{"formula": "InGa2Sb3", "sg": "I-4m2", "case": "point defect V_Ga⁰, 30-site supercell, all Δμ = 0 relative to the elemental phases", "xc": "PBEsol", "defect formation enthalpy ΔH_f [eV]": 2.01}
{"formula": "LiInAsCl", "sg": "R3m", "case": "(11-20) facet, 4.2 Å slab", "xc": "SCAN", "ionization energy [eV]": 5.60}
{"formula": "InScO3", "sg": "P6_3/mmc", "case": "(10-10) facet, 9.0 Å slab", "xc": "PBE", "calculated band gap E_g [eV]": 1.43}
{"formula": "1T-TiSe2", "case": "nanosheet, 2-layer slab", "xc": "rev-vdW-DF2", "density of states N(E) averaged over approximately E_F ± 0.2 eV [states/eV per atom]": 0.277}
{"formula": "chalcopyrite CuGaSe2", "sg": "I-42d", "xc": "PBE", "lattice parameter a [Å]": 5.678, "lattice constant c [Å]": 11.27, "theoretical density [g cm⁻³]": 5.325, "⟨d_NN⟩ [Å]": 2.443, "minimum interatomic distance [Å]": 2.433, "lab value": "a = 5.614, c = 11.03 Å (chalcopyrite, 298 K), density = 5.56 g/cm³ (chalcopyrite)"}
{"formula": "SnSi3CGe3", "sg": "Cm", "case": "(010) facet, 7.6 Å slab", "xc": "PBEsol", "⟨d_NN⟩ [Å]": 2.139, "z_max − z_min of the slab's atomic positions [Å]": 5.968, "minimum interatomic distance [Å]": 1.830}
{"formula": "Ta2Nb3WC6", "sg": "C2/m", "xc": "PET-OMAD-S (machine-learned potential)", "formation energy [eV per atom]": -0.52}
{"formula": "alpha-cristobalite SiO2", "sg": "P4_32_12", "case": "(001) facet, 5.3 Å slab", "xc": "PBE+rVV10L", "ionization energy [eV]": 7.90, "lab value": "SiO2 (amorphous): ionisation energy = 9.4 eV"}
{"formula": "WMoS4", "sg": "Pmmn", "case": "nanosheet, 2-layer slab", "xc": "HSE06@PBE", "calculated band gap E_g [eV]": 1.81, "lab value": "WMoS4 (alloy, P63/mmc): band gap = 2.2 eV (1 layer, 300 K, scanning tunnelling spectroscopy)"}
{"formula": "Cs2O", "sg": "R-3m", "case": "(11-20) facet, 10.7 Å slab", "xc": "PBE", "calculated band gap E_g [eV]": 0.54, "lab value": "bulk Cs2O (R-3m): band gap = 2.0 eV"}
{"formula": "Zn5S4Te", "sg": "I-4m2", "case": "(100) facet, 5.9 Å slab", "xc": "r2SCAN", "CBM depth below vacuum [eV]": 3.45}
{"formula": "LiCuS", "sg": "P6_3/mmc", "xc": "r2SCAN+D3(BJ)", "average volume per atom [Å³/atom]": 14.2}
{"formula": "Hf2ZrS4Se2", "sg": "C2/m", "case": "nanosheet, 1 monolayer", "xc": "PBE+D3(BJ)", "ionization energy [eV]": 5.91}
{"formula": "Na2Li2B2O5", "sg": "P1", "xc": "LDA", "harmonic mean of the directional hole effective masses [m₀]": 3.485}
{"formula": "CaPd2As2", "sg": "I4/mmm", "case": "(100) surface, 4.3 Å film", "xc": "LDA", "electron work function [eV]": 4.42}
{"formula": "MgSiP2", "sg": "Pna2_1", "case": "(010) facet, 12.1 Å slab", "xc": "PBE", "ionization energy [eV]": 5.62}
{"formula": "LaAlTe3", "sg": "I-4m2", "case": "Sr substituting for La, 1 in 5", "xc": "PBEsol+D3(BJ)", "remark": "doubtful: it includes the strain energy of another functional's geometry", "energy of substitution [eV]": 0.28}
{"formula": "L11 PtCu", "sg": "R-3m", "case": "(10-10) surface, 5.5 Å film", "xc": "PBE", "surface energy per unit area [J m⁻²]": 1.75}
{"formula": "SnSi4C3Ge2", "sg": "P3m1", "xc": "PET-OMat-S (machine-learned potential)", "bulk elastic modulus [GPa]": 109}
{"formula": "InAg3", "sg": "I4/mmm", "xc": "optB88-vdW", "average volume per atom [Å³/atom]": 19.0, "lab value": "InAg3 (Pm-3m): volume = 17.79 Å³/atom (diffraction)"}
{"formula": "MoO2", "case": "(100)-oriented slab, thickness ≈ 9 Å, Se substituted for the outermost O", "xc": "PBEsol", "remark": "doubtful", "density of states N(E) averaged over approximately E_F ± 0.2 eV [states/eV per atom]": 0.438, "electron spin polarization in an energy window around E_F [%]": 0.55, "largest atomic spin magnetic moment [μ_B]": 1.594}
{"formula": "Ca2Ge2Se3Te3", "sg": "Cm", "case": "(010) facet, 4.8 Å slab", "xc": "PBEsol", "⟨d_NN⟩ [Å]": 2.629, "z_max − z_min of the slab's atomic positions [Å]": 3.475, "minimum interatomic distance [Å]": 2.420}
{"formula": "CdHgTe2", "sg": "R3m", "case": "(11-20) facet, 9.4 Å slab", "xc": "HSE06", "CBM depth below vacuum [eV]": 4.05}
{"formula": "TiNbO4", "sg": "I-4m2", "case": "(100) facet, 5.9 Å slab", "xc": "PBE", "density of states N(E) averaged over approximately E_F ± 0.2 eV [states/eV per atom]": 0.325, "electron spin polarization in an energy window around E_F [%]": 29.61, "largest atomic spin magnetic moment [μ_B]": 0.184}